Q: What does r2SCAN+D4 give for TaNbSe2Cl2 (space group P3m1)?
A: The ΔEf is -1.25 eV per atom.

Task: estimate the r²SCAN result for CaAlSi (space group P63/mmc).
Answer: ΔEf -0.45 eV per atom

Q: What does r²SCAN give for PdBeH (space group P4/mmm)?
A: The ΔEf is 0.00 eV per atom.

Q: What does r²SCAN give for Ca2WO5 (space group P21/c)?
A: The ΔEf is -2.96 eV per atom.

Task: estimate the r2SCAN+rVV10 result for La7Lu (space group P-6m2).
Answer: ΔEf 0.01 eV per atom

Q: What does r2SCAN+rVV10 give for Al5AsO9 (space group P-3)?
A: The ΔEf is -3.02 eV per atom.

Q: What does r²SCAN give for Y2OsSi2 (space group C2/m)?
A: The ΔEf is -0.86 eV per atom.

Task: estimate the r2SCAN+rVV10 result for Pt2B (space group P63/mmc).
Answer: ΔEf -0.19 eV per atom

Task: estimate the r²SCAN result for YBiO2Br2 (space group R3m).
Answer: ΔEf -2.16 eV per atom

Q: What does r2SCAN+rVV10 give for SnNbO3F (space group Pna21)?
A: The ΔEf is -2.59 eV per atom.

Q: What does r2SCAN+rVV10 give for CaMn2As2 (space group P-3m1)?
A: The ΔEf is -0.91 eV per atom.

Q: What does GGA-PBEsol give for LiPt3Cd2 (space group P4/mmm)?
A: The ΔEf is -0.35 eV per atom.

Q: What does r²SCAN give for 4Hb-TaSe2 (space group P63/mmc)?
A: The ΔEf is -0.93 eV per atom.

Q: What does r²SCAN give for Li2BaAs2 (space group I4/mmm)?
A: The ΔEf is -1.03 eV per atom.

Q: What does r2SCAN+rVV10 give for BiMnS2Br (space group C2/m)?
A: The ΔEf is -0.85 eV per atom.

Q: What does r2SCAN+rVV10 give for Ba3SnS (space group Pnma)?
A: The ΔEf is -1.36 eV per atom.

Q: What does r2SCAN+D4 give for ZnIBr (space group Pmmn)?
A: The ΔEf is -0.84 eV per atom.

Q: What does HSE06+D3 give for LiMgAs (space group Pnma)?
A: The ΔEf is -0.87 eV per atom.

Q: What does r²SCAN give for YCoSi (space group Pnma)?
A: The ΔEf is -0.66 eV per atom.

Measurements on Ga2O3 (C2/m) find a formation enthalpy of -1089 kJ/mol, or -2.258 eV/atom (298 K, Kubaschewski thermochemical tables).
Q: What does r²SCAN give for Ga2O3 (space group Pbcn)?
A: The ΔEf is -2.01 eV per atom.

Q: What does r²SCAN give for NbO2F (space group Imma)?
A: The ΔEf is -2.95 eV per atom.

Task: estimate the r2SCAN+rVV10 result for HgIn2S2 (space group P-3m1).
Answer: ΔEf -0.52 eV per atom

Q: What does r²SCAN give for ZrPtGa (space group P-62m)?
A: The ΔEf is -1.07 eV per atom.

Task: estimate the r²SCAN result for RbHgGeF7 (space group Cmcm).
Answer: ΔEf -2.40 eV per atom